DFT results

- hexagonal N (P6_3/mmc, No. 194), +3% uniaxial strain along [11-20]: BEEF-vdW (remark: without LO-TO splitting) highest optical phonon frequency at Γ 2429 1/cm; vs experiment: unstrained N2 (Pa-3): highest zone-centre phonon = 2328 cm⁻¹ (Raman)
- monoclinic SSeTe2Ti2 (Pm, No. 6): r2SCAN+rVV10 (remark: without LO-TO splitting) highest optical phonon frequency at Γ 342 1/cm